## zinc-blende CdSe (F-43m), -2.4% uniaxial strain along [001], other dimensions held
HSE06@PBE results
computed band gap: 1.38 eV
expt.: unstrained CdSe (sphalerite, F-43m): band gap 1.7 eV (300 K, direct)

## lanthanum oxyselenide (#164), +2.25% [0001] uniaxial strain, lateral dimensions fixed
PBEsol results
hole mass (harmonic mean over directions): 0.900 m_e
energy relative to the unstrained cell: 4.918 meV/atom
uniaxial stress, positive in tension: 3.596 GPa

## zinc-blende boron monophosphide, +3% (001) biaxial strain, out-of-plane dimension fixed
GFN1-xTB (tight binding) results
computed smallest direct gap: 2.743 eV
expt.: BP (F-43m): smallest direct gap 4.25 eV (film, photo- and electroreflectance)

## hcp metallic silver, under biaxial strain of +0.5% in the (0001) plane
PET-MAD-S 1.6 (machine-learned potential) results
remark: without LO-TO splitting
highest zone-center phonon frequency: 161 cm⁻¹

## rock-salt barium monosulfide
MACE-MPA-0+D3(BJ) (machine-learned potential) results
shear modulus (Hill average): 26.63 GPa
Young's modulus (Hill average): 66.88 GPa
elastic constant C11: 99.49 GPa
elastic constant C12: 18.72 GPa
elastic constant C44: 20.03 GPa
Poisson's ratio (Hill average): 0.256

## antiperovskite La₃InN
LDA+SOC results
remark: doubtful: it includes the strain energy of another functional's geometry
formation energy: -1.01 eV per atom

## 2H-SiC (P63mc)
PBE results
hole mass (harmonic mean over directions): 0.714 m_e
expt.: SiC (4H, P63mc): hole mass 1 m_e (300 K)

## zinc monoselenide
LDA results
hole mass (harmonic mean over directions): 0.210 m_e
shear modulus (Hill average): 30.95 GPa
Young's modulus (Hill average): 81.18 GPa
elastic constant C11: 97.29 GPa
elastic constant C12: 59.03 GPa
expt.: hole mass 0.6 m_e (zincblende), shear modulus 29.1 GPa, Young's modulus 67.2 GPa (cubic), C11 89.5 GPa (cubic, single crystal, 300 K, ultrasonic), C12 48.8 GPa (298 K)

## GaBAsSb (#160)
PBEsol results
computed band gap: 0.58 eV

## zinc-blende beryllium telluride
PBE0 results
computed band gap: 3.36 eV
expt.: band gap 2.7 eV (zincblende)

## TaWTi2 (Fm-3m)
LDA results
computed band gap: 0.00 eV

## cubic tripotassium bismuthide
PBEsol results
remark: doubtful: the gap is so narrow that the bands may be inverted
mean electron effective mass: 0.04 electron masses